First-principles data

Ta5Mo3N8 (Amm2)
functional: r²SCAN
atomic volume: 10.4 Å^3/atom

hexagonal MoAs (P6_3/mmc, #194)
functional: HSE12s+SOC
atomic volume: 15.7 Å^3/atom

cubic CaPb3 (Pm-3m, #221)
functional: r²SCAN
atomic volume: 29.8 Å^3/atom
expt.: volume 29.25 Å³/atom (diffraction)

rhombohedral Ti2PtNiGe2 (R3m, #160)
functional: LDA
atomic volume: 15.7 Å^3/atom

cubic Mg2SnSe4 (Fd-3m, #227), biaxial ε∥ = -0.8%, (001) plane
functional: HSE06
atomic volume: 24.4 Å^3/atom

Ti3Pt2NiSi3 (P3m1), -2% uniaxial strain along [11-20]
functional: PBEsol
atomic volume: 15.6 Å^3/atom

tetragonal ordered Sn0.2Si0.8 (I-4m2, #119), biaxial ε∥ = -1%, (001) plane
functional: GFN1-xTB (tight binding)
atomic volume: 23.5 Å^3/atom

monoclinic MoW5Ir4Ni2 (Cm, #8), biaxial ε∥ = -1.2%, (001) plane
functional: PBEsol
atomic volume: 14.1 Å^3/atom

β-W-type Nb3In
functional: PET-OMAD-S (machine-learned potential)
atomic volume: 18.2 Å^3/atom
expt.: volume 18.64 Å³/atom (diffraction)

orthorhombic HfGeO4 (Cmmm, #65), biaxial ε∥ = -1.2%, (100) plane
functional: HSE06
atomic volume: 10.7 Å^3/atom
expt.: unstrained HfGeO4 (I41/a): volume 10.34 Å³/atom (diffraction)

trigonal Ta2Sn2S7Se (P3m1, #156), at p = 1 GPa
functional: rVV10
atomic volume: 21.6 Å^3/atom

tetragonal Ti4MoIr3 (I4/mmm, #139)
functional: vdW-DF-cx
atomic volume: 14.8 Å^3/atom

monoclinic TlInCl6 (C2, #5), biaxial ε∥ = -2.4%, (001) plane
functional: r2SCAN+D3(BJ)
atomic volume: 26.2 Å^3/atom

Pd6SbTe2 (I4mm), at 7.5 GPa
functional: PBEsol
atomic volume: 17.6 Å^3/atom

TiMoGe2Si2 (F222)
functional: vdW-DF3-opt2
atomic volume: 14.7 Å^3/atom

rhombohedral Mg2AlBiO6 (R3, #146)
functional: MACE-MPA-0 (machine-learned potential)
atomic volume: 11.1 Å^3/atom

monoclinic Rb2K2AuBr2Cl (P2/m, #10)
functional: r²SCAN
atomic volume: 37.9 Å^3/atom

orthorhombic W2Mo (Cmcm, #63)
functional: PBEsol
atomic volume: 15.6 Å^3/atom

tetragonal Ag2CuSbS4 (I-42m, #121)
functional: r²SCAN
atomic volume: 22.3 Å^3/atom

tetragonal La2Ir4GaGe3 (P-4m2, #115)
functional: r2SCAN+SOC
atomic volume: 18.7 Å^3/atom

rhombohedral NaGdO2 (R-3m, #166)
functional: MACE-MPA-0 (machine-learned potential)
atomic volume: 14.7 Å^3/atom
expt.: NaGdO2 (I41/amd): volume 14.28 Å³/atom (diffraction)

rhombohedral Pd3Ni3Ag2AuIn6 (R3, #146)
functional: r²SCAN
atomic volume: 18.0 Å^3/atom

cubic CoCuAl4O8 (F-43m, #216)
functional: PET-OMat-S (machine-learned potential)
atomic volume: 9.7 Å^3/atom

hexagonal NaTaO2 (P6_3/mmc, #194)
functional: AM05
atomic volume: 10.8 Å^3/atom

orthorhombic LaTiO3
functional: r²SCAN
atomic volume: 12.3 Å^3/atom
expt.: volume 12.52 Å³/atom (diffraction)

rhombohedral NiF3 (R-3, #148)
functional: PBEsol
atomic volume: 10.6 Å^3/atom

trigonal Ti5Mo4 (P-3m1, #164), biaxial ε∥ = -2.4%, (10-10) plane
functional: HSE06
atomic volume: 15.6 Å^3/atom

Be4ZnSe5 (I-4m2)
functional: HSE06
atomic volume: 18.1 Å^3/atom

CO2 (R-3c), at 1 GPa
functional: HSE06+D3
atomic volume: 13.7 Å^3/atom
expt.: CO2 (Pa-3) at ambient pressure: volume 14.82 Å³/atom (150 K, diffraction)

cubic AlRuO3 (Pm-3m, #221)
functional: MACE-MPA-0 (machine-learned potential)
atomic volume: 11.9 Å^3/atom

monoclinic La4CuO7 (C2/m, #12)
functional: PET-OMat-S (machine-learned potential)
atomic volume: 15.4 Å^3/atom

Na5NpO6 (C2/m), +0.75% biaxial strain in the (100) plane
functional: PBEsol
atomic volume: 13.1 Å^3/atom
expt.: unstrained Na5NpO6 (C2/m): volume 13.07 Å³/atom (298 K, diffraction)